First-principles data

BaCu2Te2 (Pnma), neutral Cu vacancy by r²SCAN → total magnetic moment difference (cell with one vacancy minus perfect cell) 0.00 μB
YFeGe$_2$O$_7$ (C2/m, No. 12) by r2SCAN+U → largest local moment 4.01 μB, μ_0M_s 0.00 T, E(lowest non-FM order) − E(FM) -18 meV per magnetic atom
Fe$_7$Si$_4$O$_{16}$(100) (P2$_1$/c, No. 14) by r²SCAN → work function Φ 5.90 eV
Fe$_2$Co$_5$Be (Pbam, No. 55) by r²SCAN → magnetic moment 1.75 μB per atom
Ca$_4$YTe$_5$ (I4/mmm, No. 139) by r2SCAN+rVV10 → shear modulus G 29 GPa, Young's modulus 73 GPa
Al$_3$BC$_3$ (P6$_3$cm, No. 185) by r²SCAN → calculated energy band gap 2.09 eV
Zr3PbO (Cmcm), interstitial Be by r²SCAN (remark: with one O atom pushed out of its site) → volume occupied by a single inserted Be atom 17.8 Å^3
Lu2CdS4 (Fd-3m) by r²SCAN → density 5.80 g/cm3, E$_{hull}$ (compound itself excluded from the hull) -23 meV per atom, E$_{coh}$ 4.99 eV atom⁻¹ [experiment: density = 5.85 g/cm³ (spinel)]
RbBiO$_2$ (C2/c, No. 15) by r²SCAN → V/N 21.4 Å3/atom
Sr$_3$Pd$_4$As$_4$ (Pmmm, No. 47) by r²SCAN → magnetic moment 0.00 μB per atom
orthorhombic Y$_2$TiO$_5$ by r2SCAN+rVV10 → shear modulus G 72 GPa, Young's modulus 187 GPa
BiGaO$_3$ (Pcca, No. 54), pH: 7 by a Pourbaix diagram (r2SCAN, with tabulated energies of ions and oxides) → Pourbaix decomposition energy at pH 7 and 1.23 V 0.02 eV atom⁻¹, fraction of non-O, non-H atoms dissolved or released as gas at pH 7 and 1.23 V 0.00 %, volume ratio of oxygen-containing solid products to the parent phase at pH 7 and 1.23 V 1.0
Ti$_4$VSiSb$_2$ (I4/mcm, No. 140) by r2SCAN+rVV10 → shear modulus G 78 GPa, Young's modulus 195 GPa
CaPdPb (P-62m, No. 189) by r²SCAN → shear modulus G 26 GPa, Young's modulus 69 GPa
Pr3Ni2Sn7 (Cmmm) by r²SCAN (remark: another defect is cheaper) → minimum site-exchange energy of two unlike atoms 1.59 eV
NaCuHfSe3 (Pnma) by r²SCAN → bulk modulus B$_0$ 39 GPa
Cd$_2$ZnTe$_2$Se (Cmc2$_1$, No. 36), neutral vacant selenium site ($\mathrm{Va_{Se}}$) by r2SCAN+rVV10 → total magnetic moment difference (cell with one vacancy minus perfect cell) 0.00 μB
Mg$_2$Au$_3$ (I4/mmm, No. 139) by r2SCAN+rVV10 → shear modulus G 31 GPa, Young's modulus 85 GPa
MnFeCo$_6$ (Amm2, No. 38), interstitial neon ($\mathrm{Ne_{i}}$) by r²SCAN → volume occupied by a single inserted Ne atom 19.6 Å^3, Ne-induced change in net cell magnetic moment (one atom added) 0.14 μB
Ta$_3$Ru$_5$B$_2$ (P4/mbm, No. 127) by r2SCAN+rVV10 → magnetic moment 0.00 μB per atom
NaPt$_4$Ga$_2$(310) (P4$_2$/mnm, No. 136) by r²SCAN → surface energy σ 1.38 J m⁻²
MgB2O4 (C2/c) by HSE06 (on a learned potential's structures, which DFT didn't relax again where its forces were small, with any size correction from that potential's own relaxations, and in HSE06's lattice) (remark: here with no correction for the supercell's size) → HSE06 migration energy for vacancy-mediated O diffusion along the most favorable pathway 1.38 eV
Mn$_2$Fe$_3$Al$_4$ (C2/m, No. 12) by r²SCAN → calculated energy band gap 0.00 eV
YRuO$_4$ (Pc, No. 7) by r²SCAN → magnetic moment 0.00 μB per atom